First-principles data

Calculations on AlCaGe (#194) with r2SCAN yield a cell volume per atom of 22.4 Å^3/atom. Calculations on AgBa2I2P (#194) with r2SCAN+rVV10 with independent particles and HSE06's gap, where absorption reaches 1 per μm yield a photon energy at α = 1 × 10⁴ cm⁻¹ of 1.78 eV. Calculations on F6RbSb (#148) with r2SCAN yield a cell volume per atom of 16.1 Å^3/atom. With a calculation of effective masses (r2SCAN on HSE06's structure, without spin-orbit coupling), we obtain for O4Ra2Ti (#139) (remark: or more) a heaviest principal electron mass of 50 m_e. Measurements on Na3S4Sb (P-421c) find a volume of 23.39 Å³/atom (diffraction). Calculations on tetragonal Na3S4Sb with r2SCAN+rVV10 yield a cell volume per atom of 22.7 Å^3/atom. With r2SCAN+rVV10, we obtain for AlF6MgRb (#74) an E_form of -3.77 eV/atom. Calculations on NdO4Pa (#141) with r2SCAN (remark: without LO-TO splitting) yield a highest optical phonon frequency at Γ of 638 cm-1. Calculations on Cu4Te4Ti (#215) (temperature: 300) with r2SCAN yield a κph ∥ c (300 K, BTE, r2SCAN) of 5.01 W/m-K. With r2SCAN, of the electrons alone, at long wavelengths, we obtain for BrO5ScZr2 (#14) an optical birefringence of 0.122 and a refractive index n of 2.147. Calculations on Tb2CdO2Cl4 (P-3m1) (temperature: 300, mass of: Cd, mass: 24.3) with Boltzmann equation in r2SCAN+rVV10, with Cd's mass set to 24.3 yield a directionally averaged κL at 300 K from the r2SCAN phonon BTE with one element's mass altered of 8.62 W/m-K, a lattice thermal conductivity along the most conductive direction at 300 K (BTE, r2SCAN, atomic mass of one element changed) of 12.65 W/m-K, a smallest principal component of the lattice thermal conductivity tensor at 300 K from the Boltzmann transport equation with r²SCAN and a modified mass for one element of 0.56 W/m-K, a ratio of κph along the most conductive direction to that along the least conductive at 300 K with one element assigned a different mass (Boltzmann transport, r²SCAN meta-GGA) of 22.64, a direction-averaged κL at 300 K without isotope scattering (r2SCAN phonon BTE, modified atomic mass for one element) of 8.70 W/m-K and a mean relative phonon linewidth at 300 K (BTE, r2SCAN, one element's mass changed) of 1.7 %. Calculations on In3Sr (#194) with r2SCAN yield an E_form of -0.43 eV/atom. With r2SCAN+D4, we obtain for Bi2S2Te (#160) an electron effective mass m* of 0.31 m_e.